Formula & Symmetry & System & Method & Average volume per atom [Å³ per atom] & lab value \\
\hline
NiCoHfSc & F-43m, no. 216 & - & HSE & 15.4 & - \\
COS (carbonyl sulfide) & R3m, no. 160 & - & HSE06+D3 & 22.9 & - \\
InAsO4 (indium arsenate) & C2221, no. 20 & - & LDA & 13.6 & - \\
chalcopyrite silver aluminum telluride & - & - & GGA-PBEsol & 29.8 & volume = 29.31 Å³/atom (diffraction) \\
Zr2CaSrO6 & P4/mmm, no. 123 & - & GGA-PBEsol & 14.0 & - \\
ZnSe (zinc selenide) & R3m, no. 160 & - & Stillinger-Weber (force field) & 22.8 & ZnSe (F-43m): volume = 22.55 Å³/atom (diffraction) \\
CBr2Se4 & Pna21, no. 33 & 1.5 GPa & rVV10 & 25.1 & CBr2Se4 (Pna21) at ambient pressure: volume = 26.82 Å³/atom (diffraction) \\
Pb2ZnSSe2 & Cmc21 & - & r²SCAN & 27.8 & - \\
ordered Sn0.75Ge0.25O2 & Immm, no. 71 & (001) in-plane biaxial strain of -1.6% & MACE-MPA-0 (machine-learned potential) & 11.5 & - \\
RuY & Pm-3m, no. 221 & - & r²SCAN & 19.5 & - \\
Hf3NbO8 & Cmmm & - & r²SCAN & 10.7 & - \\
CdPb3Se4 & I4/mmm, no. 139 & 8 GPa & GGA-PBEsol & 24.0 & - \\